Calculated properties

Compound, Symmetry, Case, Theory, Volume [Å³ per atom], experiment
RhCo, P6̄m2, -2.4% isotropic strain within the (101̄0) plane, SevenNet-l3i5 (machine-learned potential), 12.3, -
SnGe, F222, -, PET-MAD-S 1.6 (machine-learned potential), 23.2, -
NbSiC₂, P3m1, -, PET-MAD-S 1.6 (machine-learned potential), 12.4, -
In2SeS, P-6m2, -, PBE+D3(BJ), 27.9, -
TaMoS₄, P6̄m2, +1% isotropic strain within the (0001) plane, r2SCAN+D3(BJ)-ATM, 19.2, -
Ga3Al2P2Sb3, Imm2, -, PBE+D3, 25.8, -
rhombohedral perovskite cesium germanium trichloride, -, uniaxial strain ∥ [11̄00]: +1.5%, DFT-PBE, 33.8, -
MgCuSn, F4̄3m, -, DFT-PBEsol, 19.4, volume 20.09 Å³/atom (diffraction)
TaNbC, P3m1, -, PET-OMAD-S (machine-learned potential), 13.7, -
Mg6ZnO7, C2/m, +1% biaxial strain in the (100) plane, SevenNet-l3i5 (machine-learned potential), 9.9, -
Ga₂S₂Te, I4₁md, at p = 4 GPa, PBE+D3, 23.2, -
3R-copper scandium oxide, -, -, DFT-PBEsol, 12.6, volume 12.75 Å³/atom (diffraction)
GaBPAs, P3m1, -1.6% isotropic strain within the (0001) plane, DFT-PBEsol, 16.2, -
Li2TiMoO6, R3, -, PET-OMAD-S+D3(BJ) (machine-learned potential), 9.7, -
IrNi3GeSi3, Pm, -1.5% biaxial strain in the (001) plane, DFT-PBEsol, 12.7, -
L12 PtAu₃, Pm3̄m, uniaxial strain ∥ [111]: -0.5%, DFT-r2SCAN, 16.9, -
ZrSSe, C2/m, uniaxial strain ∥ [010]: +0.75%, PBE+D3(BJ), 23.3, -
Mg₆S₅Se, P3m1, -1% isotropic strain within the (101̄0) plane, DFT-PBEsol, 22.9, -
KScSn2O6, P4/mmm, -, PET-OMat-S (machine-learned potential), 13.2, -
TiMoCo2, Cmmm, -, AM05, 12.4, -
In₂GaSe₂S, Cm, -, PBE+D3(BJ), 26.7, -
CoCu, Pmmn, -, DFT-PBEsol, 10.8, -
In₃AlP₄, Cm, -, r2SCAN+D3(BJ), 24.0, -
Ag₂CuSn, P3m1, at p = 8 GPa, MACE-MPA-0 (machine-learned potential), 17.3, -
K2AgAsI6, Fm-3m, at 2 GPa, PET-OMAD-S (machine-learned potential), 35.3, -
Ti₂Mo₂CN, Imm2, +1.6% isotropic strain within the (100) plane, DFT-PBEsol, 12.5, -
Mn₅Ga₃Al₂, C2/m, ↑↓↑↓ spin stacking of (010) planes, DFT-PBE, 13.7, -
GeOSe, P2₁3, -, DFT-PBE, 15.7, -
Pb₂ZnCl₆, I4/mmm, -, DFT (LDA), 22.1, -
SnGe₂Si₃N₈, C2/m, uniaxial strain ∥ [100]: +1.2%, DFT (LDA), 9.7, -
Ga₂PAs, P3m1, -2% isotropic strain within the (101̄0) plane, r2SCAN+D3(BJ), 20.6, -
Al4AsSb3, I-42m, +2.4% biaxial strain in the (001) plane, DFT-PBEsol, 28.2, -